Calculated properties

At the rVV10 level, trigonal Ga₄TeSe₃ (P3m1) shows a shear modulus (VRH average) of 15.93 GPa, an isotropic Young's modulus in the Voigt–Reuss–Hill (VRH) scheme of 40.49 GPa, a C11 of 76.91 GPa, a C12 of 19.50 GPa, a C13 of 12.71 GPa and a C33 of 38.33 GPa.
At the GGA-PBEsol level, TaRuRhCo (Pmmm) shows a density of 13.74 g cm⁻³, a mean nearest-neighbour (NN) spacing of 2.653 Å, a lattice constant a of 3.733 Å, a cell parameter along the b axis of 3.771 Å, a cell parameter along the c axis of 3.811 Å and a mean Rh-site bond distance (CN = 12) of 2.667 Å.
At the PBE0@PBE level, rhombohedral Ge₃Si (R3m) ((0001) in-plane biaxial strain of -2.25%, no out-of-plane cell relaxation) shows a computed smallest valence-to-conduction band gap at the same k-point of 1.949 eV.
At the r²SCAN level, orthorhombic MgCoAu (Amm2) shows an electronic DOS g(EF) of 0.469 states/eV per atom, a spin polarisation near the Fermi level of -33.70 % and a maximum local spin moment of 1.923 μB.
At the GGA-PBEsol level, monoclinic Cr₃CoAs₄ (P2/m) shows a computed VBM–CBM gap of 0.00 eV.
According to AM05+U, β-Zn2V2O7 (C2/m) (+1% biaxial strain in the (010) plane) has an effective mass of electrons of 1.35 mₑ.
At the GGA-PBEsol level, orthorhombic NiSi (Pmmn) (uniaxial strain ∥ [010]: -2.4%) shows a volume of 11.3 Å³ per atom. As measured, unstrained NiSi (Pnma) has a volume of 12.15 Å³/atom (diffraction).
According to SevenNet-l3i5 (machine-learned potential), NaCl-type InAs ((111)-plane biaxial strain: +0.8%) has a wavenumber of the lowest-lying optical phonon at the Brillouin zone centre (negative if imaginary) of 48.87 cm^-1.
At the GGA-PBE level, monoclinic IrCo (Pm) ((010)-plane biaxial strain: -2%) shows an electronic density of states near the Fermi level (within about 0.2 eV) of 1.301 states/eV per atom, a spin polarisation near the Fermi level of -12.53 %, a maximum local spin moment of 1.602 μB, an E(ε) − E(0) of 17.83 meV/atom and an average in-plane stress (tensile positive) of -11.39 GPa.
According to GGA-PBE, trigonal MgZnO₂ (P3m1) (remark: without LO-TO splitting) has a highest optical phonon frequency at Γ of 516 cm^-1.
According to bond-order (force field), cinnabar-phase CdTe ((10-10)-plane biaxial strain: -3%) has a volume of 29.6 Å³ per atom. Measurements on unstrained CdTe (F-43m) find a volume of 34.01 Å³/atom (diffraction).
According to PET-OMAD-S (machine-learned potential), tetragonal In₅GaBi₆ (P-4m2) (remark: without LO-TO splitting) has a highest optical phonon frequency at Γ of 118 cm^-1.